Q: What does DFT-r2SCAN give for ordered Mg0.2Zn0.8S in R3m ((0001) biaxial strain, ε = +1.5%)?
A: The lowest optical phonon at the zone centre (negative if imaginary) is 45.88 cm⁻¹.

Task: estimate the PET-MAD-S 1.6 (machine-learned potential) result for pyrite-type ZnSe2.
Answer: volume 20.8 Å³/atom

Q: What does PBE+D3(BJ) give for Ga1 In3 S2 Se2 in P3m1 ((0001) biaxial strain, ε = -2%)?
A: The lowest optical phonon at the zone centre (negative if imaginary) is 19.15 cm⁻¹.

Q: What does DFT-PBE give for Li2PbSn intermetallic in P4/mmm (uniaxially strained by +1.5% along [110]) (remark: without LO-TO splitting)?
A: The highest zone-center phonon frequency is 276 cm-1.

Q: What does PET-OMat-S (machine-learned potential) give for AgCrS2 (silver chromium sulfide) in R3m ((0001) biaxial strain, ε = -1%)?
A: The lowest optical phonon at the zone centre (negative if imaginary) is 29.01 cm⁻¹.

Task: estimate the optB86b-vdW result for C1 Ge11 in P3m1.
Answer: computed band gap 0.00 eV

Task: estimate the SevenNet-l3i5 (machine-learned potential) result for 2H-AlP.
Answer: transverse speed of sound in a polycrystal 4.204 km/s and elastic Debye temperature 507.5 K
Measurements on AlP (F-43m) find a Debye temperature of 687 K (300 K).

Task: estimate the PET-OMAD-S+D3(BJ) (machine-learned potential) result for ordered In0.5Ga0.5Te in R3m.
Answer: formation energy -0.21 eV/atom

Task: estimate the HSE06@PBE result for S3 Se1 Sn1 Zr1 in P3m1 ((0001) biaxial strain, ε = -0.75%).
Answer: computed band gap 1.24 eV

Q: What does DFT-PBE give for Ni2GeSi in Pmn21 (+2% biaxial strain in the (001) plane)?
A: The density of states within about 0.2 eV of the Fermi level is 0.266 states/eV per atom.

Task: estimate the PBE+D3 result for ordered InP0.5Sb0.5 in P3m1.
Answer: volume 30.9 Å³/atom

Q: What does r2SCAN+rVV10 give for WMo3O12 in Pm (+0.5% biaxial strain in the (001) plane)?
A: The computed smallest direct gap is 2.694 eV.

Q: What does DFT (LDA) give for Ge2 O6 Ti1 Zr1 in P4mm?
A: The lowest optical phonon at the zone centre (negative if imaginary) is -183.5 cm⁻¹.

Task: estimate the DFT-PBE result for δ3-MoN ((0001) biaxial strain, ε = +0.5%).
Answer: computed band gap 0.00 eV
Experimentally, unstrained MoN (P63mc) has a band gap of 0 eV (a metal, no gap).

Q: What does PBE+D3(BJ) give for 2H-SiC in P63mc (starting from the wurtzite structure)?
A: The energy relative to the P3m1 structure is 3.76 meV/atom.

Q: What does rev-vdW-DF2 give for Hf1 S2 Se2 Ta1 in P-6m2 (keeping the TaMoS2Se2 lattice)?
A: The density of states within about 0.2 eV of the Fermi level is 0.593 states/eV per atom.

Q: What does DFT-PBE give for Ge1 Pd5 Pt1 Si2 in Amm2?
A: The density of states within about 0.2 eV of the Fermi level is 0.204 states/eV per atom.

Q: What does PET-OMat-S (machine-learned potential) give for MgScGaO4 (magnesium scandium gallium oxide) in R3m (uniaxially strained by +1.5% along [0001])?
A: The energy relative to the unstrained cell is 1.373 meV/atom and the uniaxial stress, positive in tension is 2.450 GPa.

Q: What does PET-OMat-S (machine-learned potential) give for Li4AgInGe2 (lithium silver indium germanide) in R-3m?
A: The bulk modulus is 43 GPa.

Task: estimate the PBE+U result for Ni3Zn3CrO8 (nickel zinc chromium oxide) in C2/m.
Answer: net magnetic moment 0.00 μB/atom

Task: estimate the PBE+D3(BJ) result for Bi in P4/nmm (remark: doubtful).
Answer: density of states within about 0.2 eV of the Fermi level 0.650 states/eV per atom

Task: estimate the DFT-PBEsol result for As1 Ca1 I1 Mg1 in Pmm2.
Answer: lattice constant a 4.498 Å, lattice constant b 4.709 Å, lattice constant c 6.751 Å, density 3.091 g/cm³ and mean distance to the nearest neighbour 2.719 Å

Task: estimate the DFT-PBEsol result for LuAl3N4 in P3m1.
Answer: computed band gap 2.75 eV

Q: What does PET-OMat-S (machine-learned potential) give for La2ScTiO6 in P4/mmm (at 4 GPa)?
A: The volume is 12.7 Å³/atom.